Simulation summary

Calculations on NaLiTi2O4 (C2/m) (+1% (001) biaxial strain) with MACE-MPA-0 (machine-learned potential) yield an average volume per atom of 10.4 Å³/atom.

With optB88-vdW, we obtain for Tl2SbBi (P4/mmm) (under uniaxial strain of +2% in the [001] direction, other dimensions fixed) a DOS within ~0.2 eV of EF of 0.522 states/eV per atom and an average electron speed at the Fermi level of 6.372 10⁵ m/s.

With DFT-PBE, we obtain for LaIn3 (Pm-3m) (remark: doubtful) an average electron speed at the Fermi level of 6.123 10⁵ m/s.

With rigid-ion Morse (force field), we obtain for SnGe2O6 (C222) an average volume per atom of 19.2 Å³/atom.

Calculations on CaMgZn4As4 (P2/m) with DFT-HSE06 yield a calculated energy gap of 0.76 eV.

With DFT (LDA), we obtain for Ce2RuBiO6 (P4/mmm) (remark: doubtful) a magnetization M of 0.13 μB/atom.

Measurements on unstrained SnO2 (P42/mnm) find a volume of 11.92 Å³/atom (diffraction). Calculations on rutile SnO2 (P42/mnm) (+0.8% [001] uniaxial strain) with DFT-PBEsol yield an average volume per atom of 12.1 Å³/atom.

Calculations on W6C5 (C2/m) with DFT-PBEsol yield a formation enthalpy of 0.05 eV atom⁻¹.

Calculations on perovskite RbMnF3 (Pm-3m) with DFT-r2SCAN yield a largest local magnetic moment (spin contribution) of 4.576 μ_B.

As measured, PbS (rocksalt, Fm-3m) has a smallest direct gap of 0.41 eV (300 K). Calculations on PbS (P63mc) with AM05 yield a calculated smallest valence-to-conduction band gap at the same k-point of 1.365 eV.

With PBE+D3(BJ), we obtain for ZrTiS4 (P-3m1) (+1.2% (0001) biaxial strain) a lowest zone-centre optic mode frequency (negative when imaginary) of 37.29 cm-1.

With SCAN, we obtain for InAlSb2 (P-4m2) (+4.5% [001]/[110] shear strain) a reciprocal of the direction-averaged inverse hole effective mass of 0.105 mₑ, a strain-induced change in total energy of 5.897 meV per atom and a τ_shear of 1.532 GPa.